{"formula": "HgPb₂S₂Cl₂", "sg": "C2/m", "xc": "SevenNet-l3i5 (machine-learned potential)", "volume [Å3/atom]": 32.3}
{"formula": "Mg3HgS4", "sg": "P-43m", "xc": "r2SCAN", "volume [Å3/atom]": 23.4}
{"formula": "L12 Ir₃U", "measured": "volume 16.45 Å³/atom (diffraction)", "xc": "PBEsol", "volume [Å3/atom]": 16.0}
{"formula": "RbKGe2H6", "sg": "Pm", "xc": "r2SCAN", "volume [Å3/atom]": 17.9}
{"formula": "Mo₂TaB₂", "sg": "P4/mbm", "case": "biaxial ε∥ = +0.8%, (001) plane", "xc": "r2SCAN", "volume [Å3/atom]": 11.9}
{"formula": "Pt₃W₂", "sg": "P3m1", "case": "at 12 GPa", "xc": "r2SCAN", "volume [Å3/atom]": 15.0}
{"formula": "pyrochlore Ir₂Bi₂O₇", "case": "biaxial ε∥ = +1.5%, (111) plane", "xc": "LAK", "volume [Å3/atom]": 13.3}
{"formula": "W₃TiSi₂C₆", "sg": "P3m1", "xc": "BEEF-vdW", "volume [Å3/atom]": 12.2}
{"formula": "ScO2", "sg": "I41/amd", "xc": "r2SCAN+rVV10", "volume [Å3/atom]": 13.8}
{"formula": "NiGdGe", "sg": "P6₃/mmc", "xc": "PET-OMat-S (machine-learned potential)", "remark": "doubtful: it relaxed to a cell whose proportions differ from the given one's by over 8%", "volume [Å3/atom]": 19.1}
{"formula": "WYN₃", "sg": "C2/c", "case": "at 5 GPa", "xc": "MACE-MPA-0+D3(BJ) (machine-learned potential)", "volume [Å3/atom]": 13.8}
{"formula": "CuCsO", "sg": "I4/mmm", "measured": "CuCsO (Ama2): volume 25.60 Å³/atom (diffraction)", "xc": "r2SCAN+D4", "volume [Å3/atom]": 24.2}
{"formula": "Sc₂ZnO", "sg": "R-3m", "xc": "r2SCAN+rVV10", "volume [Å3/atom]": 15.1}
{"formula": "ordered Sc₀.₄In₀.₄Al₀.₂N", "sg": "R-3m", "case": "ordered R-3m structure with 25% unlike-atom pairs", "xc": "r2SCAN", "volume [Å3/atom]": 11.3}
{"formula": "ordered Sr₀.₅Ca₀.₅AuPb", "sg": "P-3m1", "xc": "OFR2", "volume [Å3/atom]": 25.9}
{"formula": "Ni₂CoMoSi₅", "sg": "Imm2", "case": "biaxial ε∥ = -1%, (100) plane", "xc": "PBEsol", "volume [Å3/atom]": 13.1}
{"formula": "Al₅NiCo₄", "sg": "P4/mmm", "xc": "HSE06", "volume [Å3/atom]": 11.3}
{"formula": "Ni₃Ti", "sg": "Pmmn", "case": "at 10 GPa", "measured": "Ni3Ti (P63/mmc) at ambient pressure: volume 11.67 Å³/atom (diffraction)", "xc": "MEAM (force field)", "volume [Å3/atom]": 11.4}
{"formula": "NbBiO₄", "sg": "P2/c", "measured": "NbBiO4 (P-1): volume 13.55 Å³/atom (diffraction)", "xc": "PBEsol", "volume [Å3/atom]": 13.0}
{"formula": "Ga₃In₃P₂As₄", "sg": "P3m1", "case": "biaxial ε∥ = +0.8%, (11-20) plane", "xc": "PET-OMAD-S (machine-learned potential)", "volume [Å3/atom]": 24.8}
{"formula": "Nb3TeCl7", "sg": "P3m1", "xc": "r2SCAN+D3(BJ)", "volume [Å3/atom]": 24.6}
{"formula": "ordered Pd₂Al₁.₅Ga₁.₅", "sg": "P2/c", "xc": "r2SCAN", "volume [Å3/atom]": 16.0}
{"formula": "SnAgFrCl₂F₄", "sg": "C2", "case": "biaxial ε∥ = +1.6%, (001) plane", "xc": "PET-MAD-S 1.6 (machine-learned potential)", "volume [Å3/atom]": 25.5}
{"formula": "Sr2IrInO6", "sg": "C2/m", "case": "+0.75% biaxial strain in the (001) plane", "xc": "r2SCAN", "volume [Å3/atom]": 13.3}